First-principles data

Within r²SCAN+rVV10, ScBiFe2O6 (space group R3) (remark: not the ground state) is found to have a net magnetization of 1.00 μB/atom. Within r2SCAN meta-GGA, LaTiAl2O6 (space group I-42m) (at 1.5 GPa) is found to have a net magnetization of 0.10 μB/atom. BaGaGeH (space group P3m1) was studied in PET-OMat-S (machine-learned potential), where its wavenumber of the lowest-lying optical phonon at the Brillouin zone centre (negative if imaginary) equals 101.8 1/cm. Sr2HfZrO6 (space group P4/m) was studied in MACE-MPA-0 (machine-learned potential), where its elastic tensor component C44 equals 89.05 GPa, its ν (Hill average) equals 0.243, its vL (polycrystal) equals 6.568 km/s, its transverse sound velocity vt of the polycrystalline aggregate equals 3.826 km/s and its Debye temperature from elastic constants equals 521.9 K. MnFe2 (space group C2/m) was studied in MEAM (force field), where its G_Hill equals 43.34 GPa, its E_VRH equals 118.4 GPa, its ν (Hill average) equals 0.366, its vL (polycrystal) equals 5.169 km/s, its transverse sound velocity vt of the polycrystalline aggregate equals 2.375 km/s and its Debye temperature from elastic constants equals 348.0 K. alpha-Ga4GeO8 (space group C2/m) (at 6 GPa) was studied in DFT (PBE), where its unit-cell parameter a equals 12.11 angstrom, its lattice parameter b equals 3.030 angstrom, its lattice parameter c equals 9.464 angstrom, its density equals 5.618 g/cm^3, its mean nearest-neighbor separation equals 1.858 angstrom and its shortest bond length from Ga to its first coordination sphere equals 1.829 angstrom. In the lab, Ga4GeO8 (C2/m) shows a = 12.169, b = 3.005, c = 9.414 Å (diffraction, on the paper's own axes). Within DFT (PBEsol), double perovskite Ba2AgO6I (at 3 GPa) is found to have a cell volume per atom of 14.5 Å^3/atom. Within HSE06@PBE, KSrZrNbO6 (space group P4/nmm) ((001) in-plane biaxial strain of +1.5%) is found to have a calculated smallest valence-to-conduction band gap at the same k-point of 2.970 eV.